chalcopyrite AgAlS2 (I-42d), Sn substituting for Ag, 1 in 8 by DFT-HSE06 (remark: doubtful) => calculated largest gap near EF 1.583 eV, M_tot per cell 0.250 μ_B, max. atomic spin moment ms 0.074 μ_B; vs measured: undoped AgAlS2 (I-42d): band gap = 3.13 eV (single crystal, room-temperature gap)
Lu2Cu2SrPbSe6 (Amm2) by DFT (LDA) => calculated bandgap energy 1.21 eV
Fe2PtNiN (P4/mmm, tetragonal), Ru substitutional on Fe, 1 in every 12 substituted by DFT-PBEsol => N(E) within ~0.4 eV of EF 0.915 states/eV per atom, spin polarisation of the electronic states near the Fermi level -41.37 %, M_tot per cell 33.2 μ_B, max. atomic spin moment ms 2.458 μ_B
CsAcSSe (R3m), (11-20) surface, 4.5 Å film by DFT-r2SCAN => CBM depth below vacuum 1.84 eV
MnPd2Ga, thin (100)-oriented layer, t_film ≈ 8 Å, surface ∥ parent {110}_tet, Al replacing the outermost Ga by DFT-PBEsol => vacuum work function 4.49 eV
Ge2SeTe (R3m), (11-20) surface, 8.2 Å film by BLYP (remark: doubtful: it includes the strain energy of another functional's geometry) => surface energy γ 0.00 J m-2
BaGaAl (11-20) surface (P-6m2, hexagonal), 17.7 Å slab by r2SCAN+D3(BJ)-ATM => surface energy γ 0.98 J m-2
tetragonal strontium titanate (I4/mcm, tetragonal), Rh substitutional on Ti, 1 in every 8 substituted by DFT-r2SCAN (remark: doubtful) => M_tot per cell 1.001 μ_B
CoO8Cl2 (R-3), sheet, 1 layer by DFT-HSE06 (remark: doubtful: it includes the strain energy of another functional's geometry) => E_form -0.16 eV per atom
BaCaRh2Ge2 (P4mm, tetragonal), neutral antisite Ge on the Rh sublattice, calculated in a cell of 24 atoms by EV93 => N(E) within ~0.4 eV of EF 0.593 states/eV per atom
Ca3Ag2Zn2P4 (P-3m1, trigonal), neutral antisite Ag on the P sublattice (3-fold site), 33-atom cell, μi = μi(pure element) by DFT-r2SCAN => ΔEf 3.40 eV
Y3Cu2Zn4 (C2/m) by DFT-HSE06 => calculated bandgap energy 0.00 eV
La2Cu3MnGe4 (P-4m2, tetragonal) by DFT-r2SCAN => N(E) within ~0.4 eV of EF 0.296 states/eV per atom, spin polarisation of the electronic states near the Fermi level 14.92 %, max. atomic spin moment ms 3.955 μ_B
VMo2C2 (11-20) surface (R-3m, rhombohedral), 7.4 Å slab by DFT-HSE06 => N(E) within ~0.2 eV of EF 0.459 states/eV per atom
Ag2InGaSe2Te2 (C2), (100) surface, 9.3 Å film by DFT-HSE06 (remark: doubtful: the cells may differ in a second way, such as a distortion that only some of them made, so their differences needn't come from the stated change) => surface energy γ 0.39 J m-2
Sc4PdNi2Zn (10-10) surface (R-3m, rhombohedral), 6.5 Å slab by r2SCAN+rVV10 => N(E) within ~0.2 eV of EF 0.767 states/eV per atom